DFT results

Crystal & Space group & System & Functional & Remark & Result & experiment \\
\hline
Ba₄HfZr₃O₁₂ & Im3̄m, cubic & - & LDA & - & volume per atom 14.3 Å³/atom & - \\
Mg₃ZnO₄ & R3̄m, rhombohedral & - & PBEsol & - & volume per atom 9.5 Å³/atom & - \\
Cd₂ZnSTe₂ & Imm2, orthorhombic & under biaxial strain of +2% in the (001) plane, other dimensions fixed & HSE06@PBE & - & calculated minimum vertical band gap 1.444 eV & - \\
h-boron nitride & - & - & GFN1-xTB (tight binding) & - & volume per atom 9.2 Å³/atom & volume 9.04 Å³/atom (diffraction) \\
PbZrNAs & P3m1, trigonal & - & rev-vdW-DF2 & - & volume per atom 22.3 Å³/atom & - \\
NbZrCN & R3m, rhombohedral & - & MACE-MPA-0 (machine-learned potential) & - & volume per atom 11.8 Å³/atom & - \\
alpha-quartz silicon(IV) oxide & - & -0.5% biaxial strain parallel to (0001) & Tersoff (force field) & - & strain energy 0.223 meV atom⁻¹; average in-plane stress (tensile positive) -0.520 GPa & - \\
PbZr₃O₄F₆ & Fm3̄m, cubic & at 12 GPa & PET-OMAD-S (machine-learned potential) & without LO-TO splitting & highest phonon wavenumber at q = 0 (without LO–TO splitting) 686 cm-1 & - \\
GeSn₇ & P4̄3m, cubic & -1.6% uniaxial strain parallel to [110] & PET-OMat-S (machine-learned potential) & - & strain energy 1.696 meV atom⁻¹; uniaxial tensile stress (negative in compression) -0.937 GPa & - \\
BP2N & Pmm2 & - & PBE+D3 & - & average DOS within approximately ±0.2 eV of the Fermi level 0.202 states/eV per atom; average Fermi velocity 6.259 10⁵ m/s & - \\
Pb₂SeTe & R3̄m, rhombohedral & - & LDA & doubtful: it includes the strain energy of another functional's geometry & heat of formation -0.44 eV/atom & - \\
Ga2Al2SnO8 & C2/m & -1% biaxial strain in the (001) plane & PBEsol & doubtful & mh* (harmonic average over directions) 2.696 m₀ & - \\
W₄PBr & P4mm, tetragonal & - & rev-vdW-DF2 & - & volume per atom 17.6 Å³/atom & - \\
HfTiGe2 & Pmmn & - & LAK & - & calculated band-gap energy 0.00 eV & - \\
MgZnSi₂O₆ & Cm, monoclinic & ε = +2% along [010], all other strain components zero & PBEsol & doubtful & mh* (harmonic average over directions) 2.323 m₀ & - \\
ScN & P63/mmc & -1.5% biaxial strain in the (0001) plane & PBE & - & volume per atom 13.3 Å³/atom & unstrained ScN (Fm-3m): volume 11.39 Å³/atom (diffraction) \\